{"compound": "AgGe2P3", "space_group": "Cmc21", "method": "r2SCAN", "density [g/cc]": 4.52, "formation energy with respect to competing phases [meV atom⁻¹]": 129, "cohesive energy [eV per atom]": 3.38}
{"compound": "γ'-MoC", "space_group": "P63/mmc", "method": "r2SCAN", "cell volume per atom [Å³/atom]": 10.5}
{"compound": "barium zinc fluoride (BaZnF4)", "space_group": "Cmc21", "expt.": "volume 14.79 Å³/atom (10 K, diffraction)", "method": "r2SCAN", "cell volume per atom [Å³/atom]": 14.8}
{"compound": "Na2PdTeSe", "space_group": "Imm2", "method": "vdW-DF-cx", "cell volume per atom [Å³/atom]": 24.7}
{"compound": "Y4Mg3In14Sn3N24", "space_group": "Cm", "method": "r2SCAN", "elastic shear modulus [GPa]": 60, "Young modulus [GPa]": 158}
{"compound": "Ti3Mo4C7", "space_group": "R-3m", "method": "r2SCAN", "elastic shear modulus [GPa]": 226, "Young modulus [GPa]": 549}
{"compound": "ordered Mg0.2Hg0.8S", "space_group": "I-4m2", "method": "HSE06", "theoretical band-gap energy [eV]": 0.96}
{"compound": "Pr5W10Si10C3", "space_group": "Cmmm", "method": "r2SCAN", "ΔHf [eV per atom]": -0.39}
{"compound": "ZrNb2C3", "space_group": "P-3m1", "method": "anisotropic Eliashberg theory in r2SCAN", "anisotropic Migdal–Eliashberg critical temperature Tc calculated with r²SCAN [K]": 11.0}
{"compound": "YHfN2Cl", "space_group": "P3m1", "method": "r2SCAN", "bulk modulus [GPa]": 59}
{"compound": "Pd6Zn7", "space_group": "Immm", "method": "PBEsol", "minimum eigenvalue of the electron-phonon resistivity tensor ρe-ph at 300 K [uOhm cm]": 3.89, "ratio of the resistivity along the least conductive direction to that along the most conductive": 2.02, "electron-phonon resistivity at 77 K in the Ziman approximation [uOhm cm]": 1.04, "phonon-limited temperature coefficient of resistivity α (300 K) [% per K]": 0.352, "electron mean free time in the Drude model at 300 K [fs]": 20.4, "PBEsol plasma energy [eV]": 6.52}
{"compound": "Mg2Ga2(CN2)5", "space_group": "C2/c", "method": "r2SCANh", "theoretical direct gap Eg^dir [eV]": 4.27, "density [g/cc]": 3.05}
{"compound": "hafnium selenide (HfSe4)", "space_group": "P21/m", "method": "rev-vdW-DF2", "cell volume per atom [Å³/atom]": 25.6}
{"compound": "manganese nickel aluminum germanide (MnNi4Al2Ge)", "space_group": "R-3m", "method": "r2SCAN", "magnetic moment [μB per atom]": 0.00}
{"compound": "Hf-Al compound Hf6Al7", "space_group": "R-3m", "method": "r2SCAN", "ΔHf [eV per atom]": -0.49}
{"compound": "LaMgP2", "space_group": "P21/c", "method": "r2SCAN", "magnetic moment [μB per atom]": 0.00}
{"compound": "Sn3Ge5Si2O20", "space_group": "Cmm2", "method": "r2SCAN", "bulk modulus [GPa]": 245}
{"compound": "SrRh4B4", "space_group": "Cmmm", "method": "PBEsol", "theoretical band-gap energy [eV]": 0.00}
{"compound": "scandium platinum arsenide (ScPtAs)", "space_group": "F-43m", "method": "r2SCAN", "magnetic moment [μB per atom]": 0.00}
{"compound": "Rb2ZnAlAs2Br", "space_group": "P3m1", "method": "r2SCAN", "density [g/cc]": 4.07, "formation energy with respect to competing phases [meV atom⁻¹]": 81, "cohesive energy [eV per atom]": 2.88}
{"compound": "InAlP2", "space_group": "Pmn21", "method": "r2SCAN", "ΔHf [eV per atom]": -0.55}
{"compound": "beryllium nickel oxide (Be2NiO3)", "space_group": "P42/mmc", "system": "(101)-oriented surface, no spin", "method": "r2SCAN", "specific surface energy [J/m2]": 1.65}
{"compound": "Zn-Al compound ZnAl4", "space_group": "I4/m", "system": "spin-orbit: if heavy", "method": "r2SCAN", "line resistivity at 8 nm linewidth and 300 K (square cross-section, r2SCAN with any spin-orbit coupling correction) [uOhm cm]": 9.7}
{"compound": "ordered Ge0.75Si0.25O2", "space_group": "P3221", "system": "(10-11)-oriented surface", "method": "r2SCAN", "specific surface energy [J/m2]": 1.59}
{"compound": "copper magnesium aluminum telluride (CuMg2AlTe4)", "space_group": "I-4", "method": "r2SCAN+rVV10", "magnetic moment [μB per atom]": 0.00}
{"compound": "Rb4CuCdSnSb", "space_group": "Pmma", "system": "temperature: 300", "method": "r2SCAN", "maximum directional lattice thermal conductivity at 300 K from the Boltzmann transport equation with r2SCAN [W/mK]": 0.42, "isotropic average of the lattice thermal conductivity tensor at 300 K without isotopic disorder (phonon Boltzmann equation, r2SCAN meta-GGA) [W/mK]": 0.38, "Γ_4ph/Γ_total of heat-carrying phonons at 300 K (r2SCAN, BTE) [%]": 17.4, "Λ50 at 300 K (phonon BTE, r2SCAN) [nm]": 5.8, "lattice thermal conductivity along the a axis at 300 K from the Boltzmann transport equation with r2SCAN [W/mK]": 0.42, "κ_lat,b (300 K, BTE, r2SCAN) [W/mK]": 0.40}
{"compound": "Ca2Tm3As3TeS", "space_group": "Cm", "method": "r2SCAN", "remark": "4f moments left out", "magnetic moment [μB per atom]": 0.00}
{"compound": "Mg4P6N12Te", "space_group": "P1", "system": "(100)-oriented surface", "method": "r2SCAN", "specific surface energy [J/m2]": 1.45}
{"compound": "gallium bismuth antimonide (Ga2BiSb)", "space_group": "I-42d", "method": "r2SCAN+rVV10", "bulk modulus [GPa]": 50}
{"compound": "Mg-Hg-Cd-Ga compound Mg4Hg2CdGa", "space_group": "I4/mcm", "method": "r2SCAN", "cell volume per atom [Å³/atom]": 20.8}
{"compound": "Ti5PS4", "space_group": "P-6m2", "method": "PBEsol", "bulk modulus [GPa]": 154}
{"compound": "Mn-Fe-Al compound MnFeAl2", "space_group": "Pmmm", "method": "r2SCAN", "hyperbolic bandwidth [eV]": 0.00, "CIELAB chroma": 2, "lightness L*": 75, "a* value": 1, "color coordinate b*": -1, "minimum principal-axis plasma energy ħω_p,min [eV]": 2.73}